DFT (PBEsol) run on molybdenum nitride MoN (space group P6_3/mmc, No. 194) finished: cell volume per atom = 9.8 Å³ per atom [experiment: MoN (P63mc): volume = 10.01 Å³/atom (diffraction)]
DFT (PBE) run on indium scandium aluminum oxide In2ScAlO6 (space group Cm, No. 8) finished: cell volume per atom = 12.2 Å³ per atom